Simulation summary

Compound; Symmetry; Case; Method; Remark; Theoretical band gap [eV]; experiment
monoclinic VSI; P21/m, no. 11; -; r2SCAN+rVV10; -; 0.1; -
LiBiO2; Fdd2; -; hybrid DFT (HSE06); -; 2.2; -
GaSe; P-6m2; -; r2SCAN+rVV10; -; 1.4; band gap 2.0 eV (300 K)
trigonal ScVCO2; P3m1, no. 156; -; hybrid DFT (HSE06); -; 0.4; -
rhombohedral strontium tellurite; R3m, no. 160; -; GW (G₀W₀@r2SCAN); -; 3.0; -
monoclinic Li4NiWO6; C2, no. 5; -; DFT-PBE; -; 1.6; -
half-Heusler LiCdAs; F-43m, no. 216; -; hybrid DFT (HSE06); -; 0.7; -
monoclinic Ta4Nb2N3; C2/m, no. 12; -; DFT (r2SCAN); -; 0.0; -
triclinic Hg7Al2Br8; P-1, no. 2; -; r2SCAN+D4; -; 0.7; -
orthorhombic Rb2Ag2SiTe4; Ibam, no. 72; -; hybrid DFT (HSE06); -; 1.7; -
SnSi3S8; P1; start: r²SCAN; GW (G₀W₀@r2SCAN); -; 4.2; -
orthorhombic ErZnF5; Immm, no. 71; -; DFT (r2SCAN); 4f levels left out; 5.3; -
orthorhombic Ta3Ni3IrB2; Amm2, no. 38; -; DFT-PBE; -; 0.0; -
CsThTa2N5; P4/mmm; -; hybrid DFT (HSE06); -; 0.4; -
monoclinic LuSbO4; P2/c, no. 13; -; r2SCANh; -; 4.3; -
triclinic Rb3Mo7S14F3; P-1, no. 2; -; r2SCAN+rVV10; -; 1.4; -